Simulation summary

Q: What does vdW-DF-cx give for a thin film exposing the (100) face of In2Hg (ca. 9 Å thick, outermost mercury exchanged for silver)?
A: The work function is 3.78 eV.

Q: What does DFT-PBEsol give for tetragonal In2CaSi2 (P4mm, #99)?
A: The formation energy is 0.05 eV per atom.

Task: estimate the HSE06@PBE result for the rh-indium oxide(0001) surface (7.3 Å slab).
Answer: computed smallest direct gap 3.007 eV
As measured, bulk In2O3 (cubic bixbyite, Ia-3) has a band gap of 2.7 eV (single crystal, photoemission).

Q: What does WC give for trigonal TiWN2 (P-3m1, #164)?
A: The density of states within about 0.2 eV of the Fermi level is 0.223 states/eV per atom and the mean Fermi velocity is 4.128 10⁵ m/s.

Q: What does DFT-r2SCAN give for monoclinic ZnPS3 (C2/m, #12)?
A: The computed widest gap near the Fermi level is 2.509 eV and the computed gap between filled and empty levels is 2.509 eV.
As measured, it has a band gap of 3.3 eV (optical absorption).

Q: What does DFT-PBEsol give for triclinic GaAl3Y2N6 (P1, #1)?
A: The volume is 12.5 Å³ per atom.

Task: estimate the DFT-r2SCAN result for a neutral Te vacancy in Na4Ag4SeSTe2 (I4mm) (24-atom cell).
Answer: mean outward shift of the defect site's first shell of neighbours -0.098 Å and largest shift of a host atom 0.341 Å

Task: estimate the DFT-r2SCAN result for Sb substituting for Si (site 2 of 4) in Ir2PtNiSi4 (Pm) (1 in 16).
Answer: substitution energy 1.69 eV

Task: estimate the DFT-PBEsol result for the orthorhombic GeSiO4(100) surface (Pmn2_1, #31) (8.3 Å slab).
Answer: electron affinity 5.82 eV

Q: What does DFT-PBE give for the tetragonal Au4V(110) surface (I4/m, #87) (13.8 Å slab)?
A: The density of states within about 0.2 eV of the Fermi level is 0.944 states/eV per atom, the spin polarisation near the Fermi level is 58.42 % and the largest spin moment on one atom is 2.131 μB.

Task: estimate the DFT-PBE result for a neutral Ta vacancy (V_{Ta}) in cubic NbTa3C4 (Pm-3m, #221) (periodic cell with 32 atoms) (remark: doubtful: the k-mesh, or the interpolation on it, may be too coarse).
Answer: density of states within about 0.4 eV of the Fermi level 0.323 states/eV per atom

Q: What does WC give for monoclinic SnMg2Ge5O8 (Pm, #6) (remark: doubtful: the cell and its end members may not have kept one structure)?
A: The energy of mixing from MgSn3O4 and MgGe3O4 in the P21/m structure is 1.089 meV/atom.